First-principles data

Within MACE-MPA-0 (machine-learned potential), NaFeSn2O6 [C2/c] (remark: not the ground state) is found to have a VRH shear modulus G of 26.74 GPa, a Hill-averaged Young's modulus of 71.31 GPa, a Voigt-Reuss-Hill Poisson ratio ν_VRH of 0.333, a polycrystalline P-wave velocity of 4.738 km/s, a polycrystalline transverse sound velocity of 2.369 km/s and an elastic Debye temperature θD of 325.5 K.
Within rev-vdW-DF2, CdCl2 [R-3m] is found to have a VRH shear modulus G of 10.66 GPa, a Hill-averaged Young's modulus of 27.62 GPa, a C11 of 54.91 GPa, a C12 of 21.45 GPa and a C13 of 11.59 GPa.
Within vdW-DF-cx, BN [Fm-3m] is found to have a VRH shear modulus G of 343.2 GPa, a Hill-averaged Young's modulus of 790.2 GPa, a relative energy vs. the P-6m2 polymorph of 1570 meV per atom and a Voigt-Reuss-Hill Poisson ratio ν_VRH of 0.151. Measurements on BN (cubic (c-BN), F-43m) find a shear modulus of 405 GPa. Measurements on BN (cubic, F-43m) find a Poisson's ratio of 0.12 (polycrystal, 298 K). Measurements on BN (hexagonal, P63/mmc) find a Young's modulus of 84 GPa (ceramic, hot-pressed, parallel direction).
Within PET-MAD-S 1.6 (machine-learned potential), Cd6S3SeTe2 [P3m1] is found to have a VRH shear modulus G of 15.14 GPa, a Hill-averaged Young's modulus of 41.16 GPa, a C11 of 70.58 GPa, a C12 of 39.42 GPa, a C13 of 35.52 GPa and a C33 of 77.76 GPa.
TlAlPAs [P3m1] was studied in PET-MAD-S 1.6+D3(BJ) (machine-learned potential), where its VRH shear modulus G equals 28.65 GPa, its Hill-averaged Young's modulus equals 74.95 GPa, its C11 equals 105.0 GPa, its C12 equals 50.46 GPa, its C13 equals 35.25 GPa and its C33 equals 134.4 GPa.
gamma-Ge3N4 [Fd-3m] was studied in DFT-PBE, where its VRH shear modulus G equals 158.1 GPa, its Hill-averaged Young's modulus equals 379.7 GPa, its C11 equals 346.6 GPa, its C12 equals 144.2 GPa and its C44 equals 213.2 GPa. In the lab, Ge3N4 (Fd-3m) shows a shear modulus of 188 GPa (laser ultrasonics).
Within MACE-MPA-0 (machine-learned potential), Hf4Zr3Mn [Pmm2] is found to have a VRH shear modulus G of 32.66 GPa and a Hill-averaged Young's modulus of 85.92 GPa.
rock-salt InN [Fm-3m] was studied in DFT (LDA), where its VRH shear modulus G equals 109.1 GPa, its Hill-averaged Young's modulus equals 272.4 GPa, its C11 equals 299.7 GPa, its C12 equals 121.2 GPa, its C44 equals 124.8 GPa and its Voigt-Reuss-Hill Poisson ratio ν_VRH equals 0.249.
Within DFT (LDA), 3C-GeC is found to have a VRH shear modulus G of 168.8 GPa, a Hill-averaged Young's modulus of 394.1 GPa, a relative energy vs. the P3m1 polymorph of -2.06 meV per atom, a Voigt-Reuss-Hill Poisson ratio ν_VRH of 0.167 and a HV (empirical estimate) of 25.49 GPa.
Within GFN1-xTB (tight binding), wurtzite SiGe is found to have a VRH shear modulus G of 38.04 GPa, a Hill-averaged Young's modulus of 97.74 GPa and a relative energy vs. the P3m1 polymorph of 7.44 meV per atom.
LiSbTe2 [R-3m] was studied in DFT-PBEsol, where its VRH shear modulus G equals 21.84 GPa, its Hill-averaged Young's modulus equals 54.29 GPa, its C11 equals 72.03 GPa, its C12 equals 19.72 GPa and its C13 equals 21.89 GPa.
Within DFT-PBEsol, CaMgCuS3 [P-62m] is found to have a VRH shear modulus G of 13.85 GPa, a Hill-averaged Young's modulus of 38.71 GPa and a frequency of the highest optical mode at Γ in the computed cell of 331.3 cm⁻¹.
Within PET-OMAD-S (machine-learned potential), Cu6GaPb [Pmm2] is found to have a VRH shear modulus G of 34.88 GPa, a Hill-averaged Young's modulus of 94.25 GPa, a Voigt-Reuss-Hill Poisson ratio ν_VRH of 0.351, a polycrystalline P-wave velocity of 3.867 km/s, a polycrystalline transverse sound velocity of 1.853 km/s and an elastic Debye temperature θD of 260.9 K.
Mg2Si [Fm-3m] was studied in DFT-PBEsol, where its VRH shear modulus G equals 46.05 GPa, its Hill-averaged Young's modulus equals 108.7 GPa, its C11 equals 119.4 GPa, its C12 equals 25.41 GPa, its C44 equals 45.43 GPa and its Voigt-Reuss-Hill Poisson ratio ν_VRH equals 0.181. When it is measured, the shear modulus is 47.6 GPa (single crystal, isotropic average of measured single-crystal elastic constants), the Young's modulus is 120 GPa (antifluorite), the C11 is 121 GPa (single crystal, 298 K, adiabatic), the C12 is 22 GPa (single crystal, 298 K, adiabatic), the C44 is 46.4 GPa (300 K) and the Poisson's ratio is 0.18.
Ag [Fm-3m] was studied in CHGNet 0.3.0 (machine-learned potential), where its VRH shear modulus G equals 16.84 GPa, its Hill-averaged Young's modulus equals 46.96 GPa, its C11 equals 87.57 GPa, its C12 equals 66.98 GPa, its C44 equals 23.42 GPa and its Voigt-Reuss-Hill Poisson ratio ν_VRH equals 0.394. Experimentally, Ag (Fm-3m) has a shear modulus of 28 GPa (fcc), a Young's modulus of 80 GPa (fcc), a C11 of 124 GPa (single crystal, 300 K), a C12 of 90.7 GPa (fcc, single crystal, 298 K, adiabatic), a C44 of 45.5 GPa (single crystal, 298 K) and a Poisson's ratio of 0.38 (fcc).
Within DFT-PBE, In2PSb [P-4m2] is found to have a VRH shear modulus G of 23.62 GPa, a Hill-averaged Young's modulus of 60.45 GPa, a C11 of 82.41 GPa, a C12 of 19.98 GPa, a C13 of 34.80 GPa and a C33 of 68.01 GPa.
Sn2GeS3 [P-3m1] was studied in AM05, where its VRH shear modulus G equals 37.44 GPa, its Hill-averaged Young's modulus equals 93.42 GPa, its C11 equals 108.5 GPa, its C12 equals 28.00 GPa, its C13 equals 47.19 GPa and its C33 equals 93.66 GPa.
Zr2SiN4 [Fd-3m] was studied in MACE-MPA-0 (machine-learned potential), where its VRH shear modulus G equals 117.2 GPa, its Hill-averaged Young's modulus equals 300.9 GPa, its C11 equals 379.7 GPa, its C12 equals 157.4 GPa, its C44 equals 121.4 GPa and its Voigt-Reuss-Hill Poisson ratio ν_VRH equals 0.283.
Within MACE-MPA-0 (machine-learned potential), Mn2Ni4TlGa [R-3m] is found to have a VRH shear modulus G of 38.33 GPa, a Hill-averaged Young's modulus of 104.4 GPa, a C11 of 234.9 GPa, a C12 of 90.03 GPa, a C13 of 87.64 GPa and a C33 of 159.8 GPa.
ZrTiSi2 [P-6m2] was studied in PET-OMAD-S (machine-learned potential), where its VRH shear modulus G equals 65.73 GPa, its Hill-averaged Young's modulus equals 167.3 GPa, its C11 equals 178.8 GPa, its C12 equals 95.92 GPa, its C13 equals 91.58 GPa and its C33 equals 189.9 GPa.
Within PET-OMat-S (machine-learned potential), MnS2 [Fd-3m] is found to have a VRH shear modulus G of 27.52 GPa, a Hill-averaged Young's modulus of 68.98 GPa, a C11 of 77.68 GPa, a C12 of 31.01 GPa and a C44 of 30.73 GPa.
rutile (TiO2) was studied in DFT-PBEsol, where its VRH shear modulus G equals 110.2 GPa, its Hill-averaged Young's modulus equals 284.5 GPa, its C11 equals 275.3 GPa, its C12 equals 197.8 GPa and its C13 equals 160.9 GPa. Measurements on it find a shear modulus of 112.4 GPa (rutile, 298 K, isotropic average), a Young's modulus of 285.1 GPa (Hill average of measured elastic constants), a C11 of 273 GPa (rutile, single crystal, 293 K), a C12 of 173.3 GPa (rutile, single crystal) and a C13 of 146 GPa.
Within DFT-PBE, LaYO3 [P3m1] is found to have a VRH shear modulus G of 30.76 GPa, a Hill-averaged Young's modulus of 85.05 GPa, a C11 of 206.1 GPa, a C12 of 131.1 GPa and a C13 of 78.98 GPa.
Within DFT-PBEsol, PbHgTe2 [P4/mmm] is found to have a VRH shear modulus G of 17.07 GPa, a Hill-averaged Young's modulus of 45.72 GPa, a C11 of 70.83 GPa, a C12 of 47.73 GPa, a C13 of 23.44 GPa and a C33 of 95.45 GPa.
Within DFT (LDA), InGaN2 [P3m1] is found to have a VRH shear modulus G of 74.52 GPa, a Hill-averaged Young's modulus of 194.0 GPa, a C11 of 262.0 GPa, a C12 of 113.0 GPa and a C13 of 99.04 GPa.
Within AM05, CdHg3Te4 [P-43m] is found to have a VRH shear modulus G of 14.52 GPa, a Hill-averaged Young's modulus of 38.72 GPa, a C11 of 50.05 GPa, a C12 of 33.11 GPa, a C44 of 20.82 GPa and a Voigt-Reuss-Hill Poisson ratio ν_VRH of 0.334.
Within SevenNet-l3i5 (machine-learned potential), Sr2MnAlO6 [P4/mmm] is found to have a VRH shear modulus G of 73.00 GPa, a Hill-averaged Young's modulus of 186.5 GPa, a C11 of 231.9 GPa, a C12 of 101.3 GPa, a C13 of 93.87 GPa and a C33 of 215.7 GPa.
Within DFT-PBEsol, CuAlTe2 [P3m1] (remark: doubtful) is found to have a VRH shear modulus G of 14.58 GPa, a Hill-averaged Young's modulus of 40.18 GPa, a C11 of 73.39 GPa, a C12 of 56.94 GPa, a C13 of 31.26 GPa and a C33 of 109.9 GPa.
Within PET-OMat-S (machine-learned potential), TiInN2 [P4/mmm] is found to have a VRH shear modulus G of 90.97 GPa, a Hill-averaged Young's modulus of 235.5 GPa, a C11 of 366.1 GPa, a C12 of 117.5 GPa, a C13 of 131.6 GPa and a C33 of 246.9 GPa.
Within MACE-MPA-0 (machine-learned potential), BiSbO2S2 [Cmmm] is found to have a VRH shear modulus G of 30.26 GPa and a Hill-averaged Young's modulus of 79.55 GPa.
InAl3Sb2As2 [Amm2] (on the lattice of GaAl3Sb2As2) was studied in MACE-MPA-0 (machine-learned potential), where its VRH shear modulus G equals 25.20 GPa, its Hill-averaged Young's modulus equals 67.57 GPa, its Voigt-Reuss-Hill Poisson ratio ν_VRH equals 0.341, its polycrystalline P-wave velocity equals 4.748 km/s, its polycrystalline transverse sound velocity equals 2.335 km/s and its elastic Debye temperature θD equals 262.0 K.
Within PET-OMat-S (machine-learned potential), CoPt2NiGe4 [Pm] is found to have a VRH shear modulus G of 56.96 GPa, a Hill-averaged Young's modulus of 150.1 GPa, a Voigt-Reuss-Hill Poisson ratio ν_VRH of 0.318, a polycrystalline P-wave velocity of 4.424 km/s, a polycrystalline transverse sound velocity of 2.285 km/s and an elastic Debye temperature θD of 307.5 K.